Calculated properties

compound, space group, functional, remark, result, measured
LaSeCl, Pnma, r2SCAN+rVV10, -, calculated minimum direct band gap 1.65 eV, -
Cs₆O₂Te, No. 162, hybrid DFT (HSE06), -, calculated minimum direct band gap 2.58 eV, -
yttrium metaborate, No. 15, r2SCAN+rVV10, -, calculated minimum direct band gap 6.44 eV, -
InCl, Fm-3m, hybrid DFT (HSE06), -, calculated minimum direct band gap 1.85 eV, -
Tl₃OCl, No. 148, hybrid DFT (HSE06), -, calculated minimum direct band gap 1.95 eV; volumetric mass density 7.58 g cm⁻³, -
CuHgSeCl, Pmc21, hybrid DFT (HSE06), -, calculated minimum direct band gap 1.83 eV, -
anatase hafnium dioxide, -, hybrid DFT (HSE06), -, calculated minimum direct band gap 6.39 eV; volumetric mass density 8.29 g cm⁻³, "HfO2 (monoclinic, P21/c): smallest direct gap 5.61 eV (powder, 300 K, diffuse reflectance); HfO2 (tetragonal, P42/nmc): density 10 g/cm³"
K₁₆O₇(O₂), No. 71, hybrid DFT (HSE06), -, calculated minimum direct band gap 3.08 eV, -
NaVMoO₆, No. 8, hybrid DFT (HSE06), -, calculated minimum direct band gap 4.27 eV, -
KBiCo2O6, P312, hybrid DFT (HSE06), -, calculated minimum direct band gap 3.65 eV, -
BaHAt, P-6m2, hybrid DFT (HSE06), -, calculated minimum direct band gap 4.40 eV, -
Li₂Zn₃SiAs₄, No. 121, hybrid DFT (HSE06), -, calculated minimum direct band gap 1.44 eV, -
cubic boron antimonide, -, DFT (r2SCAN), -, calculated minimum direct band gap 2.85 eV, -
calcium hydride chloride, No. 194, hybrid DFT (HSE06), -, calculated minimum direct band gap 4.90 eV, -
SiCH₂Br₂, No. 12, hybrid DFT (HSE06), -, calculated minimum direct band gap 4.84 eV, -
LiAl₂Se₃I, No. 8, hybrid DFT (HSE06), -, calculated minimum direct band gap 2.90 eV, -
TbCrSe₃, No. 62, hybrid DFT (HSE06), 4f levels left out, calculated minimum direct band gap 0.67 eV, -
BiSeBr, Pmmn, r2SCAN+rVV10, -, calculated minimum direct band gap 1.36 eV, "BiSeBr (Pnma): smallest direct gap 1.54 eV (film, room-temperature photoluminescence peak)"
MgGa₂Te₄, No. 82, hybrid DFT (HSE06), -, calculated minimum direct band gap 2.37 eV; calculated electronic band gap E_g with SOC included 1.96 eV, -
SbF5, I4/m, hybrid DFT (HSE06), -, calculated minimum direct band gap 6.64 eV, -
ordered TlHg₀.₅Zn₀.₅S₂, No. 156, hybrid DFT (HSE06), -, calculated minimum direct band gap 1.12 eV, -
InAsTe₃, No. 160, r2SCAN+rVV10, -, calculated minimum direct band gap 0.94 eV, -
SrSeBr, No. 14, hybrid DFT (HSE06), -, calculated minimum direct band gap 2.25 eV, -
BaZnAlI₇, No. 1, hybrid DFT (HSE06), -, calculated minimum direct band gap 4.00 eV; calculated electronic band gap E_g with SOC included 3.81 eV, -
ZnBr₃Cl, No. 15, r2SCAN+rVV10, -, calculated minimum direct band gap 2.06 eV, -
KLaZn₂O₄, No. 164, DFT (r2SCAN), -, calculated minimum direct band gap 2.39 eV, -
ordered In₀.₅Al₀.₅S, No. 15, hybrid DFT (HSE06), -, calculated minimum direct band gap 1.36 eV, -
CaMoN2, P63/mmc, hybrid DFT (HSE06), -, calculated minimum direct band gap 1.72 eV, -
ZnS₂O₄, No. 15, hybrid DFT (HSE06), -, calculated minimum direct band gap 2.86 eV, -
KZnP, No. 194, hybrid DFT (HSE06), -, calculated minimum direct band gap 1.67 eV, -
InSnSbO₆, No. 8, hybrid DFT (HSE06), -, calculated minimum direct band gap 2.71 eV; volumetric mass density 6.44 g cm⁻³; signed distance to the hull of all other phases (positive above) 95 meV per atom, -
Hg₃In₂Se₆, No. 8, hybrid DFT (HSE06), -, calculated minimum direct band gap 0.81 eV, -